formula & symmetry & case & theory & remark & volume [Å³/atom] & observed \\
\hline
SrRh$_2$Ge$_2$ & I4/mmm, tetragonal & - & optPBE-vdW & - & 20 & - \\
ZrMo$_5$Ge$_2$ & P-4m2, tetragonal & - & MACE-MPA-0 (machine-learned potential) & - & 16 & - \\
B$_4$PAsSb$_2$ & R3m, rhombohedral & -1% strain applied along the [11-20] axis & PET-OMAD-S+D3(BJ) (machine-learned potential) & - & 15 & - \\
ordered Mg$_{0.5}$Cd$_{0.5}$Te & P-4m2, tetragonal & - & AM05 & - & 34 & - \\
Cd5SnS4Te2 & P3m1 & - & PBEsol & - & 29 & - \\
Ta$_3$Pd & Cmmm, orthorhombic & - & EAM (force field) & doubtful: it relaxed to a cell whose proportions differ from the given one's by over 8% & 18 & - \\
AlGa$_2$P$_2$Sb & Imm2, orthorhombic & - & PET-OMat-S (machine-learned potential) & - & 24 & - \\
SiGe3S6Se2 & P1 & - & PET-MAD-S 1.6+D3(BJ) (machine-learned potential) & doubtful: it relaxed to a cell whose proportions differ from the given one's by over 8% & 27 & - \\
ordered CdSnAs$_{0.5}$Sb$_{1.5}$ & C2, monoclinic & +3% strain applied along the [100] axis & SevenNet-l3i5 (machine-learned potential) & - & 35 & - \\
SrIn$_2$PbCl$_6$ & R3, rhombohedral & - & PET-MAD-S 1.6 (machine-learned potential) & - & 34 & - \\
Pb2Sn2HgS5 & Cm & +0.75% biaxial strain in the (010) plane & r²SCAN+rVV10 & - & 25 & - \\
CoPdGe$_4$ & R-3m, rhombohedral & (0001)-plane biaxial strain: -1% & PET-OMat-S (machine-learned potential) & - & 17 & - \\
L12 ZrPt3 & Pm-3m & - & HSE06 & - & 16 & volume = 15.88 Å³/atom (diffraction) \\
RbCaCl3 & Pm-3m & - & AFQMC & - & 31 & - \\
Pb$_2$CdO$_2$ICl & Cm, monoclinic & - & r²SCAN+rVV10 & - & 24 & - \\
KInI$_2$ & R3m, rhombohedral & - & HSE06 & - & 45 & - \\
ordered Ge$_{0.25}$Si$_{0.75}$ & P-4m2, tetragonal & - & LDA & - & 20 & - \\
SnNb$_2$O$_6$ & C2/c, monoclinic & (001)-plane biaxial strain: -1.5% & r2SCAN & - & 13 & unstrained SnNb2O6 (C2/c): volume = 12.87 Å³/atom (diffraction) \\
HfIrCu & Cmcm, orthorhombic & (010)-plane biaxial strain: -1.5% & HSE06 & - & 16 & - \\
Ag$_2$CdI$_4$ & P-42m, tetragonal & - & GFN1-xTB (tight binding) & - & 38 & - \\
Sr$_2$GeO$_4$ & Ama2, orthorhombic & (010)-plane biaxial strain: -2% & r2SCAN & - & 15 & - \\
Pd2Si3 & P63/mmc & - & PET-OMat-S (machine-learned potential) & - & 16 & - \\
Gd2S3-type Sc$_2$O$_3$ & - & - & vdW-DF3-opt2 & - & 10 & Sc2O3 (Ia-3): volume = 11.92 Å³/atom (diffraction) \\
ZnN$_2$F$_2$ & C2/m, monoclinic & at a pressure of 1 GPa & LDA & - & 12 & - \\
LaTaO$_4$ & I4$_1$/a, tetragonal & at a pressure of 1.5 GPa & vdW-DF3-opt1 & - & 14 & LaTaO4 (Cmc21) at ambient pressure: volume = 13.70 Å³/atom (diffraction) \\
CaMgGe$_2$Al & I-4m2, tetragonal & - & r2SCAN & - & 21 & - \\
Hg$_2$Zn$_5$S$_4$Se$_3$ & R3m, rhombohedral & - & PET-OMAD-S (machine-learned potential) & - & 22 & - \\
TiTaCr4 & F-43m & - & r²SCAN+rVV10 & - & 13 & - \\
Be$_2$PdO$_4$ & Cmmm, orthorhombic & - & SCAN+rVV10 & - & 8 & - \\
ordered Hf$_{0.5}$Ti$_{0.5}$Te$_2$ & Imm2, orthorhombic & - & PET-OMat-S (machine-learned potential) & - & 31 & - \\
IrPt$_2$Cu & Pmmm, orthorhombic & - & PBEsol & - & 14 & - \\
ZrSSe & P2$_1$/m, monoclinic & - & rVV10 & - & 25 & - \\